DFT results

| formula | symmetry | system | functional | remark | highest phonon wavenumber at q = 0 (without LO–TO splitting) [cm-1] | experiment |
|---|---|---|---|---|---|---|
| Cs2PtI6 | Fm-3m | - | GGA-PBEsol | without LO-TO splitting | 181 | highest zone-centre phonon = 180 cm⁻¹ (powder, far-infrared ATR-FTIR) |
| Cu2Mg2Cd | I4/mmm | - | r2SCAN meta-GGA | without LO-TO splitting | 349 | - |
| ordered Ge0.3Si0.7 | Imm2 | on the lattice of Sn3Si7 | GGA-PBEsol | without LO-TO splitting | 431 | Ge0.3Si0.7 (alloy, Fd-3m): highest zone-centre phonon = 499 cm⁻¹ (film, Raman) |
| delafossite CuYO2 | R-3m | - | GGA-PBEsol | without LO-TO splitting | 674 | - |